First-principles data

compound	space group	case	functional	remark	result	expt.
CeCuGdNi	Amm2	-	DFT (r2SCAN)	-	net magnetization 2.18 μB/atom	-
rock-salt ScS	Fm-3m	-	DFT (r2SCAN)	-	ρ_calc 3.62 g/cm3; cohesive energy E_c 5.60 eV/atom; D(E_F) 0.512 per eV per atom	density = 3.59 g/cm³ (pycnometry)
Al2CoZn	P42nm	-	DFT (r2SCAN)	-	ρ_calc 4.90 g/cm3; energy above the convex hull of competing phases 137 meV/atom; cohesive energy E_c 3.54 eV/atom; D(E_F) 0.12 per eV per atom	-
Mn2O6Te	P-31m	-	DFT (PBE)	-	largest atomic magnetic moment 2.30 μB; magnetic polarization J 0.00 T; energy advantage of parallel spin alignment over the best alternative arrangement -44.8 meV per magnetic atom	-
H2MnO4Si	P21	-	DFT (PBE)	-	ρ_calc 2.35 g/cm3; energy above the convex hull of competing phases 79 meV/atom; cohesive energy E_c 4.90 eV/atom	-
CaSb2O4	I4/mmm	species: O2, start: crystal	r2SCAN+rVV10	the crystal is unstable	mean reaction energy for full O2 release 6.00 eV per molecule	-
NiHg7OF	C2/m	-	DFT (r2SCAN)	-	formation energy -0.44 eV/atom	-
NiO4W	P-421m	-	r2SCAN+U	-	ρ_calc 7.85 g/cm3; energy above the convex hull of competing phases 37 meV/atom	-
KI2	I4/mmm	-	r2SCAN+rVV10	-	net magnetization 0.00 μB/atom	-
BePd3Y	Pm-3m	-	DFT (r2SCAN)	-	formation energy -0.68 eV/atom	-
FeVO4	Cmcm	-	r2SCAN+U+rVV10	-	ρ_calc 4.02 g/cm3; energy above the convex hull of competing phases -17 meV/atom	FeVO4 (P-1): density = 3.68 g/cm³
CaCdO2	P63/mmc	-	r2SCANh	-	computed E_g (direct) 2.98 eV; ρ_calc 5.78 g/cm3	Cd0.5Ca0.5O (alloy, Fm-3m): optical gap = 2.83 eV